{"formula": "MgRu", "sg": "P4/mmm", "xc": "r²SCAN", "mass density [g cm⁻³]": 6.63, "crystal binding energy relative to isolated atoms [eV per atom]": 3.84, "total density of states (TDOS) at E_F [per eV per atom]": 0.617}
{"formula": "AgHgBeInTe₄", "sg": "I4̄", "xc": "r²SCAN", "shear elastic modulus [GPa]": 18, "Young's modulus E [GPa]": 48}
{"formula": "h-DyMnO₃", "xc": "r2SCAN+U", "compression modulus [GPa]": 169, "lab value": "DyMnO3 (orthorhombic distorted perovskite, Pnma): bulk modulus = 192 GPa (powder, 298 K, Birch-Murnaghan fit, synchrotron high-pressure XRD)"}
{"formula": "TiTa₄MoAs₆", "sg": "P6̄m2", "xc": "r²SCAN", "compression modulus [GPa]": 171}
{"formula": "ordered K₀.₇₅Li₀.₂₅Si", "sg": "Pnma", "xc": "HSE06", "calculated smallest direct band-gap energy E_g,dir [eV]": 2.03}
{"formula": "tetragonal BaWO₄", "xc": "r2SCAN+U", "E_form [eV per atom]": -2.81, "lab value": "formation enthalpy = -407.7 kcal/mol (298 K)"}
{"formula": "BaIn2SnTe4", "sg": "P-421c", "xc": "r2SCAN+rVV10", "net magnetic moment μ [Bohr magnetons per atom]": 0.00}
{"formula": "TlSe-type TlS", "case": "(100) slab", "xc": "r2SCAN+rVV10", "surface energy σ [J/m^2]": 0.35}
{"formula": "Cs2CdGeTe4", "sg": "Fddd", "case": "(011) surface", "xc": "r2SCAN+rVV10", "surface energy σ [J/m^2]": 0.18}
{"formula": "BiAuS₂", "sg": "C2/c", "xc": "r²SCAN", "net magnetic moment μ [Bohr magnetons per atom]": 0.00}
{"formula": "LiMgTi₂TaC₂O₃", "sg": "P3m1", "case": "(0001) slab", "xc": "r²SCAN", "surface energy σ [J/m^2]": 1.01}
{"formula": "Li₂SiS₃", "sg": "Imm2", "case": "temperature: 300", "xc": "Boltzmann equation in PET-MAD, on a structure that the potential relaxed and DFT didn't", "directionally averaged lattice contribution to the thermal conductivity at 300 K (MLFF + BTE) [W m-1 K-1]": 13.92, "lattice contribution to the thermal conductivity at 300 K, maximum over all directions (Boltzmann transport, machine-learnt potential) [W m-1 K-1]": 23.39, "lattice thermal conductivity along the least conductive direction at 300 K (BTE, machine-learned potential) [W m-1 K-1]": 8.68, "MLIP-based Boltzmann-transport lattice thermal conductivity anisotropy (highest/lowest direction) at 300 K": 2.69, "isotopically pure mean κ_L at 300 K (MLIP, BTE) [W m-1 K-1]": 14.16, "average phonon linewidth as a percentage of frequency at 300 K from a BTE calculation with a machine learning potential (MLP) [%]": 1.15}
{"formula": "Tb₄PtGa₁₂", "sg": "Im3̄m", "xc": "PBEsol", "mean linear thermal expansion coefficient at 300 K (full QHA, PBEsol) [ppm/K]": 16.0, "PBEsol share of the thermal expansion from γ > 0 modes offset by γ < 0 modes at 300 K [%]": 0.00}
{"formula": "Ti₂InC MAX phase", "xc": "r²SCAN", "compression modulus [GPa]": 138, "lab value": "bulk modulus = 148 GPa (211 MAX phase, hexagonal, powder, 300 K, high-pressure synchrotron XRD in DAC)"}
{"formula": "InGe₂P", "sg": "Pmn2₁", "xc": "r2SCAN+rVV10", "shear elastic modulus [GPa]": 43, "Young's modulus E [GPa]": 107}
{"formula": "Na₃Au₅S₄", "sg": "Ccc2", "case": "temperature: 300", "xc": "Boltzmann equation in PET-MAD, on a structure that the potential relaxed and DFT didn't", "proportion of lattice thermal conductivity due to interband phonon tunnelling at 300 K (Boltzmann transport, machine-learned interatomic potential) [%]": 31.00, "fraction of the scattering of heat-carrying phonons arising from four-phonon (4ph) processes at 300 K in a Boltzmann transport calculation with a machine learning interatomic potential (MLIP) [%]": 17.0, "phonon mean free path at 50% cumulative lattice thermal conductivity at 300 K (BTE, machine-learning potential) [nm]": 13.3, "lattice thermal conductivity along the a axis at 300 K from the Boltzmann transport equation with a machine learning interatomic potential [W m-1 K-1]": 0.65, "κ_ph,b (300 K, MLIP + BTE) [W m-1 K-1]": 0.68, "κ_L along c at 300 K (MLIP-BTE) [W m-1 K-1]": 0.39}
{"formula": "CrB₂", "sg": "R3̄m", "case": "spin-orbit: if heavy", "xc": "r²SCAN", "ρ(300 K) for 8 nm × 8 nm wire (r2SCAN, SOC-corrected where applicable) [micro-ohm cm]": 13.6}
{"formula": "Rb2TiMo3O12", "sg": "C2", "xc": "r²SCAN", "compression modulus [GPa]": 17}
{"formula": "LuScPdB₃C₃Bi", "sg": "R3", "xc": "r²SCAN", "net magnetic moment μ [Bohr magnetons per atom]": 0.00}
{"formula": "SnGeSi₄", "sg": "P2/m", "xc": "Boltzmann equation in the hybrid HSE06", "coherence fraction κ_C/κ_L at 300 K (HSE06, BTE) [%]": 1.01, "ratio of the largest to the smallest principal lattice thermal conductivity at 300 K calculated with the HSE06 hybrid functional": 2.9, "smallest eigenvalue of the HSE06 κ_l tensor at 300 K [W m-1 K-1]": 10.02, "mean relative phonon linewidth at 300 K (HSE06) [%]": 0.4, "average κ_L at 300 K (HSE06, BTE) [W m-1 K-1]": 19.82}
{"formula": "KSrBi₂O₆", "sg": "I4̄2m", "xc": "r²SCAN", "E_form [eV per atom]": -1.64}
{"formula": "NbMnFeCo", "sg": "F4̄3m", "xc": "r²SCAN", "compression modulus [GPa]": 191}
{"formula": "ordered AlTe₀.₅Se₀.₅", "sg": "R3m", "case": "carriers: holes, per-atom: 0.1", "xc": "r²SCAN", "r2SCAN superconducting transition temperature at a doping of 0.1 holes per atom [K]": 1.7, "T_c (anisotropic, r2SCAN, 0.1 holes/atom) [K]": 2.2, "r2SCAN electron-phonon coupling constant λ at a doping of 0.1 holes per atom": 0.59, "ω_log (r2SCAN, 0.1 holes/atom) [meV]": 8.8}
{"formula": "SnSbP", "sg": "Pbam", "xc": "r2SCAN+rVV10", "E_form [eV per atom]": -0.02}